Simulation summary

Q: What does MACE-MPA-0 (machine-learned potential) give for Cu₂NiSn (No. 6)?
A: The average volume per atom is 13.8 A^3/atom.
As measured, Cu2NiSn (Fm-3m) has a volume of 13.26 Å³/atom (diffraction).

Task: estimate the DFT-PBEsol result for LiYInP₂ (No. 47).
Answer: formation energy per atom -0.69 eV/atom

Task: estimate the WC result for YbSi (No. 63) (uniaxial [100] strain of +0.8%) (remark: doubtful: the average over energy may be far from the value at the Fermi level itself, and can even change the other way).
Answer: DOS near EF (about ±0.2 eV) 2.892 states/eV per atom

Q: What does DFT (r2SCAN) give for fluorite-type cobalt disilicide?
A: The average volume per atom is 12.6 A^3/atom.
When it is measured, the volume is 12.87 Å³/atom (diffraction).

Task: estimate the PBE+D3 result for Ge2Si9C (P3m1).
Answer: DOS near EF (about ±0.4 eV) 0.078 states/eV per atom

Q: What does DFT-PBE give for Na₄PNF₂ (No. 156) (under an applied pressure of 9 GPa)?
A: The ΔV/V0 is -19.08 %.

Task: estimate the MACE-MPA-0 (machine-learned potential) result for SnGeO₄ (No. 14) (+2% (001) biaxial strain).
Answer: average volume per atom 11.4 A^3/atom

Task: estimate the PET-MAD-S 1.6+D3(BJ) (machine-learned potential) result for calcium fluoride (No. 123).
Answer: formation energy per atom -4.06 eV/atom
Measurements on CaF2 (Fm-3m) find a formation enthalpy of -1219.6 kJ/mol.

Task: estimate the DFT-PBEsol result for YScInN₃ (No. 156) (uniaxial [0001] strain of -3%).
Answer: average strain perpendicular to the loading direction 0.691 %

Q: What does SCAN give for AgInCuSn (No. 6) (under an applied pressure of 2 GPa)?
A: The DOS near EF (about ±0.2 eV) is 0.326 states/eV per atom.

Q: What does DFT (r2SCAN) give for 2H-tungsten diselenide (No. 194)?
A: The calculated band gap Eg is 0.98 eV.
When it is measured, the band gap is 1.32 eV (layered bulk crystal, scanning tunnelling spectroscopy).

Task: estimate the r2SCAN+rVV10 result for WSeTe (P-3m1).
Answer: formation energy per atom -0.31 eV/atom

Q: What does HSE06@PBE give for NaLiTaNbO₆ (No. 5) (+1% (100) biaxial strain)?
A: The calculated band gap Eg is 5.81 eV.

Task: estimate the DFT-PBE result for SrAl₂ZrO₆ (No. 44).
Answer: average volume per atom 10.7 A^3/atom

Task: estimate the DFT (r2SCAN) result for SnSO₅ (No. 62) (remark: doubtful).
Answer: hole eff. mass (directional harmonic avg.) 1.629 mₑ

Task: estimate the rVV10 result for WMo3Te8 (Pmm2) (-1% biaxial strain in the (010) plane).
Answer: strain-induced change in total energy 2.316 meV per atom and mean in-plane normal stress in the tension-positive convention -1.416 GPa